First-principles data

DFT-r2SCAN run on CoNiAl2 in Pmma, +1% biaxial strain in the (010) plane finished: volume per atom = 11.6 Å³ per atom
DFT-PBEsol run on rock-salt ZrC finished: volume per atom = 12.7 Å³ per atom [expt.: volume 12.98 Å³/atom (298 K, diffraction)]
DFT-PBEsol run on Mg3YTe4 in Cmmm finished: volume per atom = 26.8 Å³ per atom
MACE-MPA-0 (machine-learned potential) run on Mn2Pt5Co in P3m1 finished: volume per atom = 14.8 Å³ per atom